Simulation summary

C$_{2}$TaY (R-3m) | r2SCAN | average volume per atom: 13.2 Å3/atom
AgCuZnSnTe4 (I-4) | r2SCAN | average volume per atom: 30.4 Å3/atom
T2-Al$_{2}$C$_{2}$Mg | r2SCAN+rVV10 | average volume per atom: 11.3 Å3/atom [observed: volume = 11.49 Å³/atom (298 K, diffraction)]
calcite-type BO$_{3}$V | r2SCAN+U | average volume per atom: 9.0 Å3/atom [observed: volume = 8.64 Å³/atom (diffraction)]
Nb3SeS3 (P63/m) | r2SCAN+rVV10 | average volume per atom: 20.3 Å3/atom
NaNbO$_{2}$ (P6$_{3}$/mmc) | r2SCANh | average volume per atom: 10.8 Å3/atom [observed: volume = 11.01 Å³/atom (diffraction)]
MgP$_{2}$ (I4$_{1}$22) | r2SCAN | average volume per atom: 21.6 Å3/atom
NiSi$_{3}$Tm$_{3}$ (C2/m) | r2SCAN | average volume per atom: 18.7 Å3/atom
Cu$_{2}$GaS$_{3}$ (Cc) | r2SCAN | average volume per atom: 18.2 Å3/atom
O$_{12}$Sb$_{5}$Tm$_{3}$ (I-43m) | r2SCAN | average volume per atom: 15.2 Å3/atom
Ti3CBi (Pm-3m) | r2SCAN | average volume per atom: 15.8 Å3/atom
Al$_{4}$Mn (I4/m) | r2SCAN | average volume per atom: 14.8 Å3/atom
RbMn2S4 (P2/m) | r2SCAN | average volume per atom: 23.6 Å3/atom
Pa2Os6B (Fm-3m) | r2SCAN | average volume per atom: 15.6 Å3/atom
BiIO$_{3}$Te (P2$_{1}$/c) | r2SCAN+rVV10 | average volume per atom: 20.8 Å3/atom [observed: BiIO3Te (P4/nmm): volume = 19.68 Å³/atom (293 K, diffraction)]
Ba$_{3}$O$_{7}$V$_{2}$ (I4/mmm) | r2SCAN | average volume per atom: 13.8 Å3/atom
Cu$_{2}$SnTe$_{4}$Tl$_{2}$ (Fmm2) | HSE06 | average volume per atom: 29.4 Å3/atom
Ca$_{2}$Ga$_{4}$Sr (Immm) | r2SCAN | average volume per atom: 26.1 Å3/atom
Al$_{2}$Ta (Immm) | r2SCAN | average volume per atom: 16.2 Å3/atom
Ga$_{4}$HgP$_{4}$Se (R3m) | r2SCAN | average volume per atom: 21.7 Å3/atom
InPd$_{2}$ (Pnma) | r2SCAN | average volume per atom: 16.5 Å3/atom
BeCd$_{4}$S$_{5}$ (I-4) | r2SCAN+rVV10 | average volume per atom: 22.4 Å3/atom
CaO$_{6}$SrTi$_{2}$ (Cmcm) | HSE06 | average volume per atom: 11.5 Å3/atom
Sc6AsSe5 (C2/m) | r2SCAN | average volume per atom: 20.5 Å3/atom
Fe5Pd7 (C2/m) | r2SCAN | average volume per atom: 14.0 Å3/atom
Li8Fe4O11 (P1) | r2SCAN+U+rVV10 | average volume per atom: 9.1 Å3/atom
zabuyelite (CLi$_{2}$O$_{3}$) | optB86b-vdW | average volume per atom: 9.8 Å3/atom [observed: volume = 9.74 Å³/atom (diffraction)]
CuNbSi$_{2}$ (P4/nmm) | r2SCAN | average volume per atom: 14.0 Å3/atom
Ge$_{3}$NaPt (I4mm) | r2SCAN | average volume per atom: 19.8 Å3/atom
B-type Dy$_{2}$O$_{3}$ | r2SCAN | average volume per atom: 13.7 Å3/atom [observed: Dy2O3 (Ia-3): volume = 15.01 Å³/atom (diffraction)]
Ni$_{2}$O$_{4}$Zn (I4$_{1}$/amd) | r2SCAN | average volume per atom: 9.8 Å3/atom
Ag$_{2}$GeS$_{4}$Sr (I-42m) | r2SCAN | average volume per atom: 22.6 Å3/atom